Computed values

At the r2SCAN meta-GGA level, monoclinic Mn12LaB6 (space group C2/m) (spin-restricted) shows a density of 7.54 g/cm³, a cohesive energy of 4.16 eV/atom and a states at Fermi level of 1.267 per eV per atom.
At the r²SCAN+rVV10 level, tetragonal Mn4TaAs4F (space group I-4) shows a magnetic moment of 0.00 μB per atom.
According to r2SCAN meta-GGA, cubic TlB6 (space group Pm-3m) has a shear modulus of 71 GPa and a Young's modulus of 181 GPa.
According to r²SCAN+rVV10, orthorhombic barium hafnium sulfide (space group Pnma) has a density of 5.62 g/cm³, an energy above competing phases of -28 meV/atom and a cohesive energy of 5.79 eV/atom.
According to HSEsol, Ba2SiTeS3 (space group Pnma) has a calculated band gap of 3.11 eV.
At the r2SCAN meta-GGA level, rhombohedral ordered CaTe0.5Se0.5 (space group R-3m) shows a formation energy of -2.10 eV per atom.
Measurements on Ta2Sr4O9 (cubic) find a band gap of 4.81 eV (powder). At the HSE06 hybrid DFT level, trigonal Ta2Sr4O9 (space group P-3m1) shows a calculated band gap of 4.99 eV.
At the r²SCAN+rVV10 level, tetragonal ordered LiSn0.5Si0.5Se2 (space group I-42m) shows a volume of 22.6 Å³ per atom.
According to r²SCAN+U, monoclinic NbFeCl6 (space group C2) has a volume of 26.6 Å³ per atom.
At the HSE06 hybrid DFT level, hexagonal BiBa3N (space group P63/mmc) shows a calculated band gap of 1.41 eV.
At the r2SCAN meta-GGA level, orthorhombic NbEuLi2O2N2 (space group Fmm2) shows a volume of 12.0 Å³ per atom.
According to r²SCAN+rVV10, monoclinic ordered BSe0.25S0.75 (space group Pm) has a magnetic moment of 0.00 μB per atom.
According to r²SCAN+U, monoclinic ReNiLaO6 (space group P21/m) has a volume of 12.9 Å³ per atom.
Experimentally, LaRbS2 (R-3m) has a volume of 30.54 Å³/atom (293 K, diffraction). At the HSEsol level, rhombohedral LaRbS2 (space group R-3m) shows a volume of 29.9 Å³ per atom.
At the r²SCAN+rVV10 level, monoclinic AuAgCs2S2 (space group C2/m) shows a density of 5.49 g/cm³, an energy above competing phases of -3 meV/atom and a cohesive energy of 3.30 eV/atom.
At the r²SCAN+U level, rhombohedral LaScB2O6 (space group R-3) shows a density of 4.24 g/cm³ and an energy above competing phases of 16 meV/atom.